Simulation summary

| Compound | Space group | System | Method | Remark | Calculated VBM–CBM gap [eV] | measured |
|---|---|---|---|---|---|---|
| Cs3RbCu2P2 | Pm | - | r2SCAN+SOC | - | 0.95 | - |
| titanium tin oxide (TiSnO<sub>4</sub>) | Cmmm | - | WC | - | 1.54 | - |
| Hf<sub>3</sub>ScO<sub>2</sub>S<sub>2</sub> | P3m1 | - | DFT-HSE06 | - | 0.00 | - |
| VH<sub>4</sub>O<sub>2</sub>Br<sub>2</sub> | C2/m | - | DFT-HSE06 | not the ground state | 3.53 | - |
| tin titanium oxide (Sn<sub>2</sub>TiO<sub>4</sub>) | P-3m1 | - | DFT-PBEsol | - | 1.81 | Sn2TiO4 (P42/mbc): optical gap = 1.5 eV (roughly, the onset of the photovoltage, at an unstated temperature, by surface photovoltage spectroscopy, on a powder) |
| titanium molybdenum nitride (TiMoN<sub>2</sub>) | P312 | - | DFT-HSE06 | - | 0.00 | - |
| barium copper nickel oxide (Ba<sub>2</sub>CuNiO<sub>4</sub>) | C2/m | -3% biaxial strain parallel to (001) | DFT-HSE06 | - | 2.87 | - |
| calcium tin sulfide (CaSnS<sub>2</sub>) | P2<sub>1</sub>/m | constrained to the SrSnS<sub>2</sub> lattice | DFT-PBEsol | - | 0.68 | - |
| ZrAuAl | F-43m | +1% biaxial strain in the (001) plane | HSE12 | - | 0.93 | - |
| gadolinium tin sulfide (GdSnS) | P4/nmm | - | DFT-HSE06 | - | 0.00 | - |
| titanium tritelluride (TiTe<sub>3</sub>) | P2<sub>1</sub>/m | - | vdW-DF3-opt2 | - | 0.00 | - |
| intermetallic RuCu<sub>8</sub> | I4/mmm | under an applied pressure of 3 GPa | DFT-HSE06 | - | 0.00 | - |